DFT results

When BaAg4La (F-43m) is calculated with PET-MAD-S 1.6 (machine-learned potential) (remark: without LO-TO splitting), the top optical phonon is 148 cm⁻¹. When ZnSe (Fm-3m) is calculated with DFT-PBEsol (remark: without LO-TO splitting), the top optical phonon is 84 cm⁻¹. When ZnSe (zinc blende, F-43m) is measured, the highest zone-centre phonon is 205 cm⁻¹ (powder, 300 K, Raman scattering). We ran PET-OMAD-S (machine-learned potential) on hcp Nb (remark: without LO-TO splitting) and found that its top optical phonon is 202 cm⁻¹. When GaIn2As3 (Imm2) is calculated with DFT-PBEsol (remark: without LO-TO splitting), the top optical phonon is 248 cm⁻¹. When antiperovskite AlSc3C (Pm-3m) is calculated with DFT-PBE (remark: without LO-TO splitting), the top optical phonon is 450 cm⁻¹. We ran PET-OMat-S (machine-learned potential) on Al2YN3 (P3m1) (remark: without LO-TO splitting) and found that its top optical phonon is 753 cm⁻¹. When HgCd2S3 (P3m1) (+1% isotropic strain within the (0001) plane) is calculated with DFT-PBE (remark: without LO-TO splitting), the top optical phonon is 272 cm⁻¹. When YTlS2 (P63/mmc) is calculated with DFT-PBEsol (remark: without LO-TO splitting), the top optical phonon is 303 cm⁻¹. We ran PET-MAD-S 1.6 (machine-learned potential) on GaIn5P6 (Cm) (remark: without LO-TO splitting) and found that its top optical phonon is 346 cm⁻¹. When Ta2Ru2PtCo3 (C2/m) is calculated with MACE-MPA-0 (machine-learned potential) (remark: without LO-TO splitting), the top optical phonon is 239 cm⁻¹. When RuZrN2 (R-3m) (+2% isotropic strain within the (0001) plane) is calculated with PET-OMAD-S+D3(BJ) (machine-learned potential) (remark: without LO-TO splitting), the top optical phonon is 589 cm⁻¹. We ran DFT-PBEsol on rocksalt SnTe (-1% isotropic strain within the (110) plane) (remark: without LO-TO splitting) and found that its top optical phonon is 47 cm⁻¹. Experimentally, unstrained SnTe (rock salt, Fm-3m) has a zone-centre TO phonon of 3.2 meV (4 K). We ran DFT-PBEsol on ZnCd2S2Se (Imm2) (under uniaxial strain of -1.2% in the [010] direction) (remark: without LO-TO splitting) and found that its top optical phonon is 310 cm⁻¹. When InAlSb2 (P-4m2) (+2.4% uniaxial strain along [001]) is calculated with PBE+D4 (remark: without LO-TO splitting), the top optical phonon is 312 cm⁻¹. We ran DFT-r2SCAN on SnSi7 (Pm) (remark: without LO-TO splitting) and found that its top optical phonon is 503 cm⁻¹. When Mg3P2 (Pn-3m) (-0.75% isotropic strain within the (111) plane) is calculated with SevenNet-0 (machine-learned potential) (remark: without LO-TO splitting), the top optical phonon is 326 cm⁻¹. We ran DFT-PBEsol on ordered W0.5Mo0.5N (P63/mmc) (remark: without LO-TO splitting) and found that its top optical phonon is 587 cm⁻¹. We ran MACE-MPA-0 (machine-learned potential) on a free-standing 2D crystal of WTaS4 (uniaxial strain εyy = +1.5%, y in-plane and ⊥ shortest lattice vector) (remark: without LO-TO splitting) and found that its top optical phonon is 383 cm⁻¹. We ran PET-OMAD-S (machine-learned potential) on Y3Si2Br (P-3m1) (remark: without LO-TO splitting) and found that its top optical phonon is 294 cm⁻¹. We ran non-SCC DFTB (tight binding) on SiC2 (P-3m1) (-1% isotropic strain within the (0001) plane) (remark: without LO-TO splitting) and found that its top optical phonon is 1173 cm⁻¹. When Al4B4P5As3 (P3m1) is calculated with MACE-MPA-0 (machine-learned potential) (remark: without LO-TO splitting), the top optical phonon is 603 cm⁻¹. When ordered Sn0.25Si0.25Ge0.5 (P-4m2) (under uniaxial strain of +1.2% in the [001] direction) is calculated with PET-MAD-S 1.6 (machine-learned potential) (remark: without LO-TO splitting), the top optical phonon is 376 cm⁻¹. We ran DFT-PBEsol on tetragonal RuNb (3 GPa) (remark: without LO-TO splitting) and found that its top optical phonon is 162 cm⁻¹. When In2GaP3 (Imm2) is calculated with PET-OMAD-S (machine-learned potential) (remark: without LO-TO splitting), the top optical phonon is 355 cm⁻¹.